First-principles data

DFT (PBEsol) gives CrMnSb2O8 [Cmmm, no. 65] a volume of 10.9 Å³/atom.
Experimentally, Ni3Sn (P63/mmc) at ambient pressure has a volume of 12.89 Å³/atom (diffraction). r2SCAN meta-GGA gives D019 Ni3Sn (at 8 gigapascals) a volume of 12.1 Å³/atom.
MS1 gives silver bifluoride (AgHF2) [P63/mmc, no. 194] (biaxial ε∥ = +2.4%, (0001) plane) a volume of 14.8 Å³/atom.
PET-OMat-S (machine-learned potential) gives YAu3Si2 [P6/mmm, no. 191] a volume of 19.3 Å³/atom.
DFT (PBEsol) predicts that B20 PtAl [P213] has a volume of 14.5 Å³/atom.
Measurements on MgGeO3 (C2/c) find a volume of 10.88 Å³/atom (293 K, diffraction). DFT (PBEsol) predicts that magnesium metagermanate (MgGeO3) [R3, no. 146] (R3 ordering, 88% unlike pairs) has a volume of 9.6 Å³/atom.
PET-OMat-S (machine-learned potential) predicts that TaMoRh8 [Cmmm, no. 65] has a volume of 14.6 Å³/atom.
SevenNet-0 (machine-learned potential) predicts that Ti2Nb6C4AsP3 [Cm, no. 8] has a volume of 13.7 Å³/atom.
HSE06 hybrid DFT predicts that RbLiGeF6 [P312, no. 149] (biaxial ε∥ = +3%, (11-20) plane) has a volume of 16.4 Å³/atom.
Experiment gives C7H9N (C2/c) a volume of 9.41 Å³/atom (150 K, diffraction). rVV10 predicts that C7H9N [C2/c, no. 15] (remark: doubtful: two programs disagree under rVV10) has a volume of 8.7 Å³/atom.
PET-OMat-S (machine-learned potential) gives Co4P6N12O [I-43m, no. 217] (remark: not the ground state) a volume of 11.5 Å³/atom.
DFT (PBEsol) predicts that Hf2Nb2WC5 [R3m] has a volume of 11.3 Å³/atom.
r2SCAN meta-GGA predicts that Ca2LuSbO6 [C2/m, no. 12] has a volume of 13.0 Å³/atom.
PET-OMAD-S (machine-learned potential) gives In3VO4 [Imm2, no. 44] a volume of 18.4 Å³/atom.
PET-OMat-S (machine-learned potential) gives W2Pt4Ni3 [C2/m, no. 12] (-2.4% axial strain in the [100] direction) a volume of 13.9 Å³/atom.
SevenNet-0 (machine-learned potential) predicts that VGaF3 [Pm-3m, no. 221] (biaxial ε∥ = +1%, (001) plane) has a volume of 15.1 Å³/atom.
HSE06 hybrid DFT predicts that HfNiSi3 [P2/m, no. 10] (biaxial ε∥ = -1.6%, (100) plane) has a volume of 14.3 Å³/atom.
PET-OMAD-S (machine-learned potential) predicts that Ag2AuAl [P4/mmm] has a volume of 16.3 Å³/atom.
DFT (PBEsol) predicts that Cs3H2F [P-3m1, no. 164] has a volume of 29.0 Å³/atom.
r2SCAN meta-GGA gives InGa2Al3P6 [P3m1] a volume of 21.2 Å³/atom.
DFT (PBEsol) gives AgAu3O4 [P-1, no. 2] (P-1 ordering, 57% unlike pairs) a volume of 15.4 Å³/atom.
r2SCAN+D3(BJ) predicts that Bi2Se [P-3m1] has a volume of 31.7 Å³/atom.
PBEsol+D3(BJ)-ATM+SOC predicts that vacancy-ordered double perovskite Cs2HfBr6 [Fm-3m] has a volume of 32.1 Å³/atom.
Measurements on IrSe2 (Pnma) find a volume of 19.35 Å³/atom (diffraction). PET-MAD-S 1.6 (machine-learned potential) predicts that pyrite-type iridium diselenide has a volume of 18.5 Å³/atom.